DFT results

[r²SCAN] BaGd₂Te₃ in C2/m: mean atomic volume = 34 Å^3/atom
[HISS+SOC] NbW₇ in P4/mmm, at 16 GPa: mean atomic volume = 15 Å^3/atom
[r²SCAN+rVV10] C6H6Cl6FeO9Ru2 in P-1, at 1 GPa: mean atomic volume = 15 Å^3/atom; vs experiment: C6H6Cl6FeO9Ru2 (P-1) at ambient pressure: volume 16.04 Å³/atom (120 K, diffraction)
[GGA-PBEsol] SrCaCu₄O₆ in Pmm2: mean atomic volume = 13 Å^3/atom
[PET-MAD-S 1.6+D3(BJ) (machine-learned potential)] MgZnSe2 in P3m1, +1.5% uniaxial strain along [0001]: mean atomic volume = 24 Å^3/atom
[MACE-MPA-0 (machine-learned potential)] Ru₃Si in Fm-3m: mean atomic volume = 13 Å^3/atom
[r²SCAN] In2SnSe in Pmm2: mean atomic volume = 33 Å^3/atom
[AM05] ZrCo2Sb2 in P-3m1: mean atomic volume = 18 Å^3/atom
[r²SCAN] ZrMo₇ in P4/mmm: mean atomic volume = 16 Å^3/atom
[r²SCAN+rVV10] NiPd₅In₄ in C2/m: mean atomic volume = 18 Å^3/atom
[GGA-PBEsol] WAl in I41/amd: mean atomic volume = 15 Å^3/atom
[r²SCAN] Mg₄Pt₂Ag in R-3m, -0.8% biaxial strain parallel to (0001): mean atomic volume = 18 Å^3/atom